| compound | space group | case | functional | remark | formation energy [eV atom⁻¹] | experiment |
|---|---|---|---|---|---|---|
| BiSbSeTe2 | R3m | sheet, 1 layer | PBE+D3(BJ) | - | -0.13 | - |
| HfZrTi6O16 | P1 | - | MACE-MPA-0+D3(BJ) (machine-learned potential) | - | -3.31 | - |
| LiNbO3-type GaFeO3 | R3c | - | PBE | not the ground state; doubtful: it includes the strain energy of another functional's geometry | -1.40 | - |
| Ge2SbGaTeSe4 | P3m1 | - | r2SCAN | doubtful: it includes the strain energy of another functional's geometry | -0.20 | - |
| ZrGeSb | P4/nmm | - | LDA | - | -0.67 | - |
| TiSnAs2Te2 | Imm2 | - | PET-OMAD-S (machine-learned potential) | - | -0.31 | - |
| CuPt-ordered Ga0.5Al0.5As | - | - | PBE+D3 | doubtful: it includes the strain energy of another functional's geometry | -0.42 | - |
| ordered FeS0.5Se0.5 | P4mm | - | r2SCAN | doubtful: it includes the strain energy of another functional's geometry | -0.16 | - |
| B2NP | R3m | - | PET-OMAD-S (machine-learned potential) | - | -0.38 | - |
| TiNbRu4Al2 | R-3m | - | WC | doubtful: it includes the strain energy of another functional's geometry | -0.71 | - |
| GaAlNP | R3m | - | PBE+D3(BJ) | doubtful: it includes the strain energy of another functional's geometry | -0.47 | - |
| MoSSe | P-3m1 | - | LDA | doubtful: it includes the strain energy of another functional's geometry | -0.91 | - |
| In4Te3 | R-3m | - | r2SCAN | doubtful: it includes the strain energy of another functional's geometry | -0.34 | In4Te3 (Pnnm): formation enthalpy -235.5 kJ/mol (powder, 298.15 K, bomb calorimetry of the reaction with Te to InTe) |
| Al2Ga4P2As3Sb | Cm | - | r2SCAN | - | -0.45 | - |
| Bi2IBr | C2/m | - | PBE+D3+SOC | doubtful: it includes the strain energy of another functional's geometry | -0.67 | - |
| ordered SnAs0.25P0.75 | Pm-3m | - | PBE | - | -0.02 | - |